| crystal | symmetry | system | theory | remark | result | expt. |
|---|---|---|---|---|---|---|
| GeAs5 | C2/m | - | DFT-PBEsol | - | volume per atom 19.3 A^3/atom | - |
| Ru2AgCu3 | Amm2 | (010) surface, 7.5 Å film | DFT-HSE06 | - | density of states within about 0.2 eV of the Fermi energy 0.338 states/eV per atom | - |
| Mg2Cd2HgSeTe4 | Cm | - | DFT-PBEsol | - | polycrystalline shear wave velocity 1.555 km/s; Debye temperature Θ_D from the average sound velocity 163.0 K; hole effective mass (harmonic mean over directions) 0.200 m_e | - |
| 1T-NbS2 | P-3m1 | As substituting for S, 1 in 18 | r²SCAN+D3(BJ) | - | substitutional energy 1.66 eV | - |
| (001) UPb2TeO8 surface | P2_1/c | film 4.0 angstroms in thickness | DFT-HSE06 | - | CBM depth below vacuum 2.99 eV | - |
| calcium lanthanum telluride (CaLa4Te5) | I4/mmm | (110) face, film 12.7 angstroms in thickness | DFT-PBEsol | - | computed bandgap 0.00 eV | - |
| titanium aluminum antimonide (Ti4AlSb) | C2/m | (110) face, film 13.6 angstroms in thickness | DFT-HSE06 | - | computed bandgap 0.00 eV | - |
| PtPd4Se8 | R-3m | - | DFT-PBEsol | - | density of states within about 0.4 eV of the Fermi energy 0.404 states/eV per atom; G_VRH 18.28 GPa; E_Hill 49.08 GPa; elastic constant C11 92.51 GPa; elastic constant C12 46.53 GPa; elastic constant C13 34.71 GPa | - |
| zinc telluride (ZnTe) | F-43m | tin on the tellurium site (Sn_Te), 1/16 substitution | DFT-HSE06 | doubtful | computed largest gap near E_F 1.194 eV; cell spin magnetic moment 2 Bohr magnetons; max. atomic spin moment m_s 0.450 Bohr magnetons | undoped ZnTe (F-43m): band gap = 2.39 eV (2 K) |
| (010) intermetallic ZrTi4Ir surface | C2/m | film 4.5 angstroms in thickness | r²SCAN+SOC | - | density of states within about 0.2 eV of the Fermi energy 1.359 states/eV per atom | - |
| SnPb5S3TeSe2 | Cm | - | DFT-PBEsol | - | electron effective mass m* 0.16 m_e | - |
| In2Al3As3Sb2 | Imm2 | neutral As vacancy (site 1 of 3), 50-atom cell, from the pure elements | DFT-HSE06 | doubtful: it includes the strain energy of another functional's geometry | E_form 3.47 eV | - |
| indium gallium arsenide (In3GaAs4) | Amm2 | - | HSE12s+SOC | doubtful: it includes the strain energy of another functional's geometry | mixing energy relative to InAs and GaAs in the P42/mnm structure 17.35 meV atom⁻¹ | - |
| Cd5Zn3Se2Te6 | R3m | neutral vacancy on the cadmium sublattice (V_Cd) (site 1 of 5), 48-atom host supercell | DFT-r2SCAN | - | average displacement of first-nearest-neighbor atoms away from the defect site -0.315 Å; displacement d_max of the most displaced host atom 0.327 Å | - |
| intermetallic Hf6InAl | P4/mmm | neutral aluminum-on-hafnium antisite (Al_Hf) (next to 4 Al and 8 Hf), pure-element reservoirs, 32-atom supercell | SevenNet-l3i5 (machine-learned potential) | - | E_form -0.55 eV | - |
| hafnium tantalum tin selenide (HfTaSnSe6) | Cm | 2D sheet, 2-layer slab | r²SCAN+D3(BJ) | - | density of states within about 0.2 eV of the Fermi energy 0.232 states/eV per atom | - |
| GaAl3B4N8 | Cm | carbon on the nitrogen site (C_N) (site 3 of 8), 1/16 substitution | DFT-HSE06 | doubtful: it includes the strain energy of another functional's geometry | substitutional energy 5.03 eV | - |
| In2AlAs3 | P63mc | neutral As-on-In antisite (site 2 of 2), 36-atom cell, from the pure elements | rev-vdW-DF2 | doubtful: it includes the strain energy of another functional's geometry | E_form 1.33 eV | - |
| (10-10) intermetallic CaAgBi surface | P6_3mc | film 4.2 angstroms in thickness | HSEsol | - | CBM depth below vacuum 3.39 eV | - |
| RuPdAs | F-43m | (110) surface, 10.1 Å film | r²SCAN+SOC | - | WF 4.68 eV | - |
| intermetallic Sc12TiIn3 | P4/mmm | neutral interstitial oxygen (O_i), 32-atom host supercell | r²SCAN+rVV10 | - | density of states within about 0.4 eV of the Fermi energy 1.262 states/eV per atom | - |
| intermetallic TiCoPtGa | - | film with its surfaces parallel to the (100) planes, around 10 angstroms thick, outermost gallium swapped out for indium | DFT-PBEsol | - | ⟨d_NN⟩ 2.543 Å; vertical distance between the top and bottom atoms 8.781 Å; nearest-neighbour distance from a substitution site to the rest of the slab 2.700 Å | - |
| intermetallic RuPt4 | I4/m | - | DFT-HSE06 | - | density of states within about 0.4 eV of the Fermi energy 0.904 states/eV per atom | - |
| hafnium titanium nitride (HfTi4N4) | I4/m | - | DFT-r2SCAN | - | volume per atom 11.0 A^3/atom | - |